Simulation summary

| Formula | Space group | Theory | Remark | Volume per atom [Å3/atom] | observed |
|---|---|---|---|---|---|
| wurtz-stannite GaCd2AgS4 | - | r2SCAN meta-GGA | - | 23.5 | volume 23.30 Å³/atom (293 K, diffraction) |
| griceite (LiF) | - | BEEF-vdW | - | 8.5 | volume 8.17 Å³/atom (diffraction) |
| Cu4O3 | I41/amd | r2SCAN meta-GGA | - | 11.8 | volume 12.09 Å³/atom (diffraction) |
| Tl6SeI4 | P4/mnc | PBE+D3 | - | 37.1 | volume 37.04 Å³/atom (diffraction) |
| 1T-TiTe2 | - | revTPSS | - | 26.4 | volume 26.76 Å³/atom (diffraction) |
| luberoite (Pt5Se4) | - | SCAN | - | 18.4 | volume 18.35 Å³/atom (diffraction) |
| CrVO4-type VInO4 | - | GGA-PBE | - | 14.2 | volume 13.53 Å³/atom (diffraction) |
| WNa3O4Cl | P4/nmm, No. 129 | GGA-PBEsol | - | 16.7 | volume 16.83 Å³/atom (293 K, diffraction) |
| orthorhombic PdSe2 | - | B3LYP | it relaxed far from the starting structure | 40.7 | volume 21.20 Å³/atom (diffraction) |
| rutile MgF2 | P42/mnm, No. 136 | r2SCAN+rVV10 | - | 10.7 | volume 10.87 Å³/atom (diffraction) |
| B1 ScN | - | revPBE+D3 | - | 11.1 | volume 10.94 Å³/atom (diffraction) |
| AuHf2 | I4/mmm, No. 139 | r2SCAN+D3 | - | 20.0 | volume 20.19 Å³/atom (diffraction) |